At the PBEsol level, P substituting for O (next to 1 Cu and 2 W) in CuGaW2O8 (space group C2/c) (1 in 32) shows a ΔE_sub of 5.41 eV. According to GAM, a (100)-oriented Ag1 Ba1 Sb1 surface (space group I4₁md) (4.7 Å slab) (remark: doubtful: it includes the strain energy of another functional's geometry) has an E_surf of 0.44 J/m^2. At the LDA level, a (110)-oriented lithium orthoantimonate surface (space group P2/c) (7.6 Å slab) shows an E_surf of 1.89 J/m^2. According to HISS, a (101̄0)-oriented As1 Fe1 Mn1 surface (space group P6̄2m) (16.1 Å slab) has a magnetization M of 2.16 Bohr magnetons per atom. According to LAK, a neutral Li vacancy in a sheet of LiH2N (48-atom cell, from the pure elements) (remark: doubtful: it includes the strain energy of another functional's geometry) has an energy of formation of 3.37 eV. At the PET-MAD-S 1.6 (machine-learned potential) level, a (112̄0)-oriented Mg1 Rh4 Zn3 surface (space group R3̄m) (10.6 Å slab) shows an E_surf of 1.79 J/m^2. According to HSE06, the neutral arsenic vacancy (site 2 of 2) in Al2 As3 Ga2 P1 (space group Pmm2) (32-atom supercell, referenced to the pure elements) (remark: doubtful: it includes the strain energy of another functional's geometry) has an energy of formation of 4.37 eV. At the r2SCAN level, a (100)-oriented Al4 Fe3 surface (space group I4/mmm) (5.9 Å slab) (remark: doubtful: it includes the strain energy of another functional's geometry) shows an E_surf of 2.14 J/m^2. At the MACE-MPA-0 (machine-learned potential) level, C1 O3 Ti4 (space group Pm3̄m) shows a formation energy from the elements of -2.19 eV atom⁻¹. According to PBEsol, the (101) surface of Li4SSe (space group P4/mmm) (13.4 Å film) has an E_surf of 0.35 J/m^2. At the optB86b-vdW level, Si13 Sn1 (space group Imm2) shows a calculated energy gap between occupied and unoccupied states of 0.189 eV. At the PBEsol level, a neutral Mg vacancy in BaMg2PtSi (space group I4mm) (25-atom cell) (remark: doubtful: the average over energy may be far from the value at the Fermi level itself, and can even change the other way) shows a density of states within about 0.4 eV of the Fermi energy of 0.534 states/eV per atom. According to HSE06, Pb5HgTe6 (space group C2/m) (remark: doubtful: the gap is so narrow that the bands may be crossed or inverted) has a calculated E_g (direct) of 1.020 eV. At the HSE06 level, GaAlNSb (space group Cc) shows a mean atomic volume of 17.8 A^3/atom. According to HSE06, the neutral silicon vacancy in Pt1 Si1 Y2 (space group Amm2) (24-atom supercell, referenced to the pure elements) (remark: doubtful: it includes the strain energy of another functional's geometry) has an energy of formation of 1.69 eV. At the optB86b-vdW level, Ag8 Pd1 (space group I4/mmm) shows a density of states within about 0.4 eV of the Fermi energy of 0.262 states/eV per atom. According to PBE0, lithium replacing silver (site 2 of 2) in Ag1 Cd1 K1 Se2 (space group P1̄) (1-in-6 replacement) has a calculated widest band gap in the vicinity of the Fermi level of 3.292 eV and a calculated energy gap between occupied and unoccupied states of 3.292 eV. According to PBEsol, neutral interstitial nitrogen in C1 Hf1 N3 Ti3 (space group Pm3̄m) (32-atom simulation cell) has a density of states within about 0.4 eV of the Fermi energy of 0.353 states/eV per atom. At the GFN1-xTB (tight binding) level, TaNb2WS8 (space group Pmm2) shows a density of states within about 0.4 eV of the Fermi energy of 0.670 states/eV per atom. At the PBEsol level, a (110)-oriented Al4 Au3 Ca2 Si2 surface (space group Cmmm) (8.1 Å slab) shows a work function of 4.13 eV. Experimentally, undoped AgAlO2 (R-3m) has an optical gap of 3.6 eV (powder, diffuse reflectance). At the HSE06 level, Ni substituting for Al in delafossite AgAlO2 (space group R-3m) (14.3% Ni) shows a calculated widest band gap in the vicinity of the Fermi level of 2.077 eV, a calculated energy gap between occupied and unoccupied states of 0.000 eV, a net spin magnetization integrated over the cell of 1 Bohr magnetons and a largest atomic spin magnetic moment of 1.306 Bohr magnetons. According to SG4, a (010)-oriented Cs2 Pb1 S4 Zn2 surface (space group C2/m) (8.1 Å slab) (remark: doubtful: it includes the strain energy of another functional's geometry) has an E_surf of 0.30 J/m^2. At the r2SCAN+SOC level, a neutral Au-on-Ru antisite in La5Ru2Au (space group Fmmm) (32-atom cell) shows a density of states within about 0.4 eV of the Fermi energy of 0.926 states/eV per atom. According to HSE06, a (100)-oriented I5 Na4 Tl1 surface (space group Immm) (9.1 Å slab) has an ionisation energy of 5.57 eV. When WTe2 (1T' monolayer, Pmn21) is measured, the band gap is 0.06 eV (monolayer, film, doped, ARPES). According to OFR2, WTe2 (space group Pnma) has a calculated band-gap energy of 0.00 eV. At the GAM level, a (110)-oriented Ta4 Ti4 W3 surface (space group C2/m) (13.4 Å slab) (remark: doubtful: it includes the strain energy of another functional's geometry) shows an E_surf of 3.23 J/m^2. According to vdW-DF3-opt2, a nanosheet of O2 Sr1 Tl2 (space group R3̄m) (1-layer) has a calculated E_g (direct) of 2.316 eV. According to PBEsol+DMFT, nickel replacing chromium (site 2 of 3) in dichromium triselenide (space group P3̄1c) (1-in-16 replacement) has a maximum PM-phase persistent d-shell moment of 3.112 Bohr magnetons and an instantaneous d-shell moment (maximum over sites) of 3.362 Bohr magnetons. According to r2SCAN+SOC, a (110)-oriented Ga2 Ir3 Zn1 surface (space group P4/mmm) (6.4 Å slab) has a density of states within about 0.2 eV of the Fermi energy of 0.622 states/eV per atom. According to HSEsol+SOC, a thin film exposing the (100) face of Hf1 O1 Ti2 (thickness ≈ 9 Å, indices referred to the ordered cell, Mo substituted for the outermost Ti) has a density of states within about 0.2 eV of the Fermi energy of 0.440 states/eV per atom. In experiments on IrSbS (Pca21), the volume is 18.23 Å³/atom (diffraction). At the r2SCAN+rVV10 level, tolovkite (IrSbS) (space group P2₁3) shows a mean atomic volume of 18.5 A^3/atom. According to HSE06, a (110)-oriented Mo5 Nb1 Ta4 surface (space group P4/mmm) (6.8 Å slab) (remark: doubtful) has a density of states within about 0.2 eV of the Fermi energy of 0.800 states/eV per atom.